vdW-DF-cx predicts that S1 Zr2 (P-3m1, #164) (remark: without LO-TO splitting) has a top optical phonon of 370 cm-1.
DFT-PBEsol gives Ge1 Si2 W6 (P-62m, #189) a volume of 14.7 Å³/atom.
BEEF-vdW gives Nb4Mn (I4/m) a density of states within about 0.2 eV of the Fermi level of 0.944 states/eV per atom.
MACE-MPA-0 (machine-learned potential) gives RhCu2Zn3 (P4/mmm) a shear modulus (Hill average) of 46.78 GPa, a Young's modulus (Hill average) of 125.0 GPa, an elastic constant C11 of 153.7 GPa, an elastic constant C12 of 116.6 GPa, an elastic constant C13 of 112.1 GPa and an elastic constant C33 of 150.9 GPa.
PBEsol+DMFT gives Br4 Cl1 I1 Ti2 (Pm, #6) a largest lasting moment of a d shell in the paramagnet of 0.599 μB, a largest instantaneous moment of a d shell of 1.476 μB and a mass enhancement of the quasiparticles of 1.701.
DFT-HSE06 gives Ca1 Cd1 O2 (P3_121, #152) (remark: without LO-TO splitting) a top optical phonon of 522 cm-1.
DFT (LDA) gives Cd3 Mg1 S4 (P3m1, #156) an energy of formation of -0.90 eV/atom.
LAK predicts that Ru2 W1 Zn1 (Fm-3m, #225) (P = 2.5 GPa) has a volume of 14.4 Å³/atom.
DFT-r2SCAN gives Ce4 Ge3 Mn4 Si1 (I4mm, #107) (P = 5 GPa) a lowest optical phonon at the zone centre (negative if imaginary) of 69.67 cm⁻¹.
DFT-r2SCAN predicts that Li3 P1 Te4 (P-43m, #215) has a mean electron mass of 0.71 m_e.
TASK predicts that SrMgAsBr (P4/nmm) has a hole mass (harmonic mean over directions) of 1.110 m_e.
DFT-HSE06 predicts that Ba1 C2 (C2/m, #12) (in the unit cell of CaC2) (remark: doubtful: a control may not isolate what it is meant to, or may not be quite as described) has a computed band gap of 2.36 eV.
DFT-r2SCAN gives hexagonal InGaO3 (P63/mmc) (at 3 GPa) a lattice constant a of 3.305 Å, a lattice constant c of 11.98 Å, a density of 6.812 g/cm³, a mean distance to the nearest neighbour of 1.978 Å and a mean distance from the Ga site to its 5 nearest neighbours of 1.924 Å. When InGaO3 (P63/mmc) at ambient pressure is measured, a = 3.31, c = 12.039 Å (database record of J. Inorg. Nucl. Chem. 30).
TM predicts that Ag1 Cu1 In1 (I4mm, #107) has a volume of 16.4 Å³/atom.
BEEF-vdW gives Al7 Rh1 (P4/mmm, #123) a density of states within about 0.2 eV of the Fermi level of 0.339 states/eV per atom.
DFT-PBEsol gives Al3 Ca1 Ge1 (Cm, #8) (remark: without LO-TO splitting) a top optical phonon of 358 cm-1.